crystal, symmetry, case, method, remark, result, measured
β-HfMo2O8, C2/c, -, HISS, -, computed widest gap in the density of states around EF 5.256 eV; computed gap between the highest occupied and lowest unoccupied levels 5.256 eV, -
Pb7S2Se2Te3, P-1, "neutral Se antisite on the Te site (site 2 of 2), supercell of 28 atoms", LAK, -, computed widest gap in the density of states around EF 1.055 eV; computed gap between the highest occupied and lowest unoccupied levels 1.055 eV, -
thallium tetrafluoroaluminate (TlAlF4), C2/c, -, HSE06, -, computed widest gap in the density of states around EF 5.508 eV; computed gap between the highest occupied and lowest unoccupied levels 5.508 eV, -
Cd3Tl2Sb3, P-1, "P substituting for Sb (next to 3 Cd and 1 Sb), 1 in 12", HSE06, -, computed widest gap in the density of states around EF 0.399 eV; computed gap between the highest occupied and lowest unoccupied levels 0.399 eV, -
germanium(II) sulfide (GeS), -, "neutral vacant Ge site in a sheet, supercell of 32 atoms", HISS, -, computed widest gap in the density of states around EF 2.417 eV; M_tot per cell 2 μ_B; maximum site-projected spin moment 0.280 μ_B, -
Hf2TiGeO8, Cmmm, -, HSE06, -, computed widest gap in the density of states around EF 3.373 eV; computed gap between the highest occupied and lowest unoccupied levels 3.373 eV, -
KTe, P63/mmc, -, mBJ, -, computed widest gap in the density of states around EF 1.434 eV; computed gap between the highest occupied and lowest unoccupied levels 1.434 eV, -
KO2Cl, Cmcm, "P substitutional on O, doped with 12.5% phosphorus", GW (G0W0@r2SCAN), -, computed widest gap in the density of states around EF 3.088 eV; computed gap between the highest occupied and lowest unoccupied levels 3.088 eV, -
magnesium heptaboride (MgB7), C2/m, -, DD-RSH-CAM, -, computed widest gap in the density of states around EF 2.223 eV; computed gap between the highest occupied and lowest unoccupied levels 2.223 eV, "MgB7 (Imma): band gap = 1.9 eV (single crystal, UV-vis spectroscopy)"
SrCu2O2, I41/amd, -, TM, -, computed widest gap in the density of states around EF 1.806 eV; computed gap between the highest occupied and lowest unoccupied levels 1.806 eV, band gap = 3.3 eV (298 K)
Mg3MnO4, Pmmm, "F substitutional on O (site 1 of 3), 1-in-16 replacement", HSE06, -, computed widest gap in the density of states around EF 3.155 eV; computed gap between the highest occupied and lowest unoccupied levels 0.000 eV, -
MgZnSSe, P63mc, "neutral Mg vacancy, 32-atom cell", r²SCAN, "doubtful: the moment doesn't fit the electron count, so bands are partly filled on this k-mesh", computed widest gap in the density of states around EF 2.421 eV; computed gap between the highest occupied and lowest unoccupied levels 0.000 eV, -
La3ScO6, Cmc21, -, r2SCAN+D3(BJ)-ATM, -, computed widest gap in the density of states around EF 4.365 eV; computed gap between the highest occupied and lowest unoccupied levels 4.365 eV, -
Cd5Zn5S8Se2, Cm, "neutral Se vacancy (site 1 of 2), 40-atom cell", r2SCAN+D3(BJ), -, computed widest gap in the density of states around EF 1.780 eV; computed gap between the highest occupied and lowest unoccupied levels 1.780 eV, -
Hf2SnS4Se2, P-3m1, "P substituting for Se, 1 in 8", DD-RSH-CAM, doubtful, computed widest gap in the density of states around EF 0.497 eV; M_tot per cell 1 μ_B; maximum site-projected spin moment 0.208 μ_B, -
Cd3ZnSe4, Amm2, -, HSE06, -, computed widest gap in the density of states around EF 1.583 eV; computed gap between the highest occupied and lowest unoccupied levels 1.583 eV, -
MgZnO2, Pmc21, "F substitutional on O (next to 3 Mg and 1 Zn), 1-in-16 replacement", r2SCAN+D3(BJ), -, computed widest gap in the density of states around EF 1.776 eV; computed gap between the highest occupied and lowest unoccupied levels 0.000 eV, Mg0.5Zn0.5O (alloy): band gap = 4.5 eV (film)
half-Heusler TiPtGe, F-43m, -, MGGAC, -, computed widest gap in the density of states around EF 1.102 eV; computed gap between the highest occupied and lowest unoccupied levels 1.102 eV, -
distrontium stannate (Sr2SnO4), P42/ncm, -, SCAN0, -, computed widest gap in the density of states around EF 5.705 eV; computed gap between the highest occupied and lowest unoccupied levels 5.705 eV, "Sr2SnO4 (Cmce): optical gap = 4.6 eV (roughly, at an unstated temperature, by optical absorption)"
Zn2SeTe, P3m1, "S substitutional on Te (site 3 of 4), 1-in-12 replacement", DD-r2SCANH, -, computed widest gap in the density of states around EF 1.848 eV; computed gap between the highest occupied and lowest unoccupied levels 1.848 eV, "undoped ZnSe0.5Te0.5 (alloy, F-43m): band gap = 2.12 eV"
GaAl4As3Sb2, I-4m2, "neutral Sb antisite on the Al site (site 2 of 2), supercell of 30 atoms", sX-LDA, -, computed widest gap in the density of states around EF 0.413 eV; computed gap between the highest occupied and lowest unoccupied levels 0.308 eV, -
In5GaSe6, P3m1, "Al substitutional on In (site 2 of 5), 1-in-20 replacement", DD-r2SCANH, -, computed widest gap in the density of states around EF 1.417 eV; computed gap between the highest occupied and lowest unoccupied levels 1.417 eV, -
HfZr2TiO8, P-42m, -, sX-LDA, -, computed widest gap in the density of states around EF 5.155 eV; computed gap between the highest occupied and lowest unoccupied levels 5.155 eV, -
BaH2Cu3V2O10, C2/m, -, HSE06, not the ground state; doubtful, computed widest gap in the density of states around EF 3.167 eV, -